{"compound": "CoBi3", "space_group": "P2/c, No. 13", "system": "double counting: fixed, bands: r2scan, kelvin: 600", "method": "r2SCAN+DMFT at 600 K with a fixed double counting, paramagnetic", "calculated paramagnetic-phase band gap from dynamical mean-field theory [eV]": 0.0, "max. long-lived local moment m_z (DMFT, PM phase) [μ_B]": 1.08, "maximum instantaneous local moment along a single axis (DMFT) [μ_B]": 1.66, "experiment": "CoBi3 (Pnma): band gap 0 eV (a metal, no gap)"}
{"compound": "beta-MnB4O7", "system": "double counting: following, bands: pbesol, kelvin: 600", "method": "PBEsol+DMFT at 600 K with no U on the anions, paramagnetic", "calculated paramagnetic-phase band gap from dynamical mean-field theory [eV]": 5.5, "max. long-lived local moment m_z (DMFT, PM phase) [μ_B]": 4.83, "maximum instantaneous local moment along a single axis (DMFT) [μ_B]": 4.85}
{"compound": "Ti2WMn2C2", "space_group": "I4/mmm", "system": "double counting: fixed, bands: r2scan, kelvin: 600", "method": "r2SCAN+DMFT at 600 K with a fixed double counting, paramagnetic", "calculated paramagnetic-phase band gap from dynamical mean-field theory [eV]": 0.0, "DFT+DMFT mass enhancement factor": 1.38, "DMFT electronic specific heat coefficient per formula unit [mJ/(mol K²)]": 20.6, "max. long-lived local moment m_z (DMFT, PM phase) [μ_B]": 0.39, "maximum instantaneous local moment along a single axis (DMFT) [μ_B]": 1.82}
{"compound": "MnFeRu2", "space_group": "Pmm2, No. 25", "system": "double counting: fixed, bands: pbesol, kelvin: 600", "method": "PBEsol+DMFT at 600 K with a fixed double counting, paramagnetic", "calculated paramagnetic-phase band gap from dynamical mean-field theory [eV]": 0.0, "DFT+DMFT mass enhancement factor": 2.84, "DMFT electronic specific heat coefficient per formula unit [mJ/(mol K²)]": 35.8, "max. long-lived local moment m_z (DMFT, PM phase) [μ_B]": 1.97, "maximum instantaneous local moment along a single axis (DMFT) [μ_B]": 2.79}
{"compound": "Fe4CoB3", "space_group": "I4/mcm, No. 140", "system": "u: 7.1, double counting: fixed, bands: r2scan, kelvin: 600", "method": "r2SCAN+DMFT at 600 K with U = 7.1 eV and a fixed double counting, paramagnetic", "calculated paramagnetic-phase band gap from dynamical mean-field theory [eV]": 0.0, "max. long-lived local moment m_z (DMFT, PM phase) [μ_B]": 0.80, "maximum instantaneous local moment along a single axis (DMFT) [μ_B]": 1.91}
{"compound": "NiPt", "space_group": "Pmma, No. 51", "system": "double counting: fixed, bands: r2scan, kelvin: 600", "method": "r2SCAN+DMFT at 600 K with a fixed double counting, paramagnetic", "calculated paramagnetic-phase band gap from dynamical mean-field theory [eV]": 0.0, "max. long-lived local moment m_z (DMFT, PM phase) [μ_B]": 0.30, "maximum instantaneous local moment along a single axis (DMFT) [μ_B]": 1.05, "experiment": "Pt0.5Ni0.5 (alloy, disordered fcc, Fm-3m): band gap 0 eV (a metal, no gap)"}
{"compound": "Ti9N", "space_group": "R-3m", "system": "double counting: fixed, bands: pbesol, kelvin: 600", "method": "PBEsol+DMFT at 600 K with a fixed double counting, paramagnetic", "calculated paramagnetic-phase band gap from dynamical mean-field theory [eV]": 0.0, "DFT+DMFT mass enhancement factor": 1.29, "DMFT electronic specific heat coefficient per formula unit [mJ/(mol K²)]": 45.9, "max. long-lived local moment m_z (DMFT, PM phase) [μ_B]": 0.28, "maximum instantaneous local moment along a single axis (DMFT) [μ_B]": 1.72}
{"compound": "zinc-blende CrN", "system": "double counting: fixed, bands: pbesol, kelvin: 600", "method": "PBEsol+DMFT at 600 K with a fixed double counting, paramagnetic", "calculated paramagnetic-phase band gap from dynamical mean-field theory [eV]": 0.0, "max. long-lived local moment m_z (DMFT, PM phase) [μ_B]": 1.75, "maximum instantaneous local moment along a single axis (DMFT) [μ_B]": 2.44}
{"compound": "FeNi3", "space_group": "P63/mmc", "system": "double counting: fixed, bands: r2scan, kelvin: 600", "method": "r2SCAN+DMFT at 600 K with a fixed double counting, paramagnetic", "calculated paramagnetic-phase band gap from dynamical mean-field theory [eV]": 0.0, "max. long-lived local moment m_z (DMFT, PM phase) [μ_B]": 2.49, "maximum instantaneous local moment along a single axis (DMFT) [μ_B]": 2.74}
{"compound": "Ca2Lu3Co5C5", "space_group": "P42", "system": "double counting: fixed, bands: r2scan, kelvin: 600", "method": "r2SCAN+DMFT at 600 K with a fixed double counting, paramagnetic", "calculated paramagnetic-phase band gap from dynamical mean-field theory [eV]": 0.0, "max. long-lived local moment m_z (DMFT, PM phase) [μ_B]": 0.60, "maximum instantaneous local moment along a single axis (DMFT) [μ_B]": 1.48}
{"compound": "CoNiPd2Cu", "space_group": "I4mm, No. 107", "system": "double counting: fixed, bands: r2scan, kelvin: 600", "method": "r2SCAN+DMFT at 600 K with a fixed double counting, paramagnetic", "calculated paramagnetic-phase band gap from dynamical mean-field theory [eV]": 0.0, "max. long-lived local moment m_z (DMFT, PM phase) [μ_B]": 1.40, "maximum instantaneous local moment along a single axis (DMFT) [μ_B]": 1.80}
{"compound": "ScNi3H", "space_group": "Pm-3m, No. 221", "system": "double counting: fixed, bands: r2scan, kelvin: 600", "method": "r2SCAN+DMFT at 600 K with a fixed double counting, paramagnetic", "calculated paramagnetic-phase band gap from dynamical mean-field theory [eV]": 0.0, "DFT+DMFT mass enhancement factor": 1.11, "max. long-lived local moment m_z (DMFT, PM phase) [μ_B]": 0.00, "maximum instantaneous local moment along a single axis (DMFT) [μ_B]": 0.96}